{"compound": "SnCdTe2", "space_group": "R-3m", "system": "(11-20) surface, 4.3 Å film", "method": "LDA", "ionization potential [eV]": 5.0}
{"compound": "ScGaO3", "space_group": "C2/m, monoclinic", "system": "(100) facet, 6.3 Å thick film", "method": "GGA-PBEsol", "ionization potential [eV]": 6.7}
{"compound": "MgScAlO4", "space_group": "R3m, rhombohedral", "system": "(11-20) facet, 8.1 Å thick film", "method": "optB88-vdW", "ionization potential [eV]": 5.8}
{"compound": "rutile TiO2", "space_group": "P42/mnm, tetragonal", "system": "(101) facet, 5.0 Å thick film", "experiment": "TiO2 (P42/mnm): ionisation energy = 8.2 eV ((110) face)", "method": "GGA-PBEsol", "ionization potential [eV]": 7.0}
{"compound": "zinc-blende HfC", "system": "(110) facet, 3.5 Å thick film", "method": "r²SCAN", "ionization potential [eV]": 3.8}
{"compound": "ordered Mg0.5Cd0.5Te", "space_group": "I-42d, tetragonal", "system": "(110) facet, 11.4 Å thick film", "method": "PBE0@PBE", "ionization potential [eV]": 6.4}
{"compound": "Al2GeSiO7", "space_group": "Cm", "system": "(010) surface, 3.9 Å film", "method": "LDA", "remark": "doubtful: the cell's symmetry or starting geometry may have kept it from a lower structure", "ionization potential [eV]": 6.0}
{"compound": "Al2GaP2As", "space_group": "P3m1, trigonal", "system": "(11-20) facet, 3.9 Å thick film", "method": "optB88-vdW", "ionization potential [eV]": 6.0}
{"compound": "Rb2SnF6", "space_group": "P-3m1, trigonal", "system": "(10-10) facet, 5.4 Å thick film", "method": "GGA-PBE", "ionization potential [eV]": 7.1}
{"compound": "Janus SnSSe", "space_group": "P3m1", "system": "sheet, 4 layers", "method": "PBE+D3", "remark": "doubtful", "ionization potential [eV]": 6.3}
{"compound": "InAlPSb", "space_group": "R3m, rhombohedral", "system": "(11-20) facet, 10.7 Å thick film", "method": "revTPSS", "ionization potential [eV]": 5.0}
{"compound": "Bi2Sb2SeTe5", "space_group": "Cm, monoclinic", "system": "ultrathin sheet, 2-layer slab", "method": "PBE+D3(BJ)", "remark": "doubtful", "ionization potential [eV]": 4.8}
{"compound": "ZnSe", "system": "(110) facet, 10.0 Å thick film", "experiment": "ionisation energy = 6.82 eV ((110) face, photothreshold)", "method": "GGA-PBEsol", "ionization potential [eV]": 5.7}
{"compound": "HfO2", "space_group": "Pbca, orthorhombic", "system": "(001) facet, 10.1 Å thick film", "method": "GGA-PBEsol", "ionization potential [eV]": 7.2}
{"compound": "CsInO2", "space_group": "P63/mmc, hexagonal", "system": "(11-20) facet, 8.5 Å thick film", "method": "LAK", "ionization potential [eV]": 3.6}
{"compound": "GeO2", "space_group": "P43212", "system": "(100) surface, 10.0 Å film", "method": "PW91", "ionization potential [eV]": 8.4}
{"compound": "Ga3P2As", "space_group": "I-4m2", "system": "(100) surface, 5.8 Å film", "method": "GGA-PBEsol", "ionization potential [eV]": 5.2}
{"compound": "GaAl3PAs3", "space_group": "Cm, monoclinic", "system": "(010) facet, 10.0 Å thick film", "method": "PBEsol+D3(BJ)", "ionization potential [eV]": 5.3}
{"compound": "AlBN2", "space_group": "Cm, monoclinic", "system": "(010) facet, 5.3 Å thick film", "method": "HSE06@PBE", "ionization potential [eV]": 5.9}
{"compound": "MoS2", "system": "ultrathin sheet", "method": "WC", "ionization potential [eV]": 5.9}
{"compound": "TiSiC2", "space_group": "P63mc", "system": "(11-20) surface, 4.8 Å film", "method": "GGA-PBE", "ionization potential [eV]": 4.5}
{"compound": "MgZnSSe", "space_group": "P3m1", "system": "(11-20) surface, 4.0 Å film", "method": "r²SCAN", "ionization potential [eV]": 6.5}
{"compound": "In2O3", "space_group": "C2/m, monoclinic", "system": "(001) facet, 13.2 Å thick film", "experiment": "In2O3 (Ia-3): ionisation energy = 8.15 eV", "method": "vdW-DF2", "ionization potential [eV]": 6.8}
{"compound": "antifluorite Na2O", "system": "(111) facet, 19.2 Å thick film", "method": "LDA", "ionization potential [eV]": 3.4}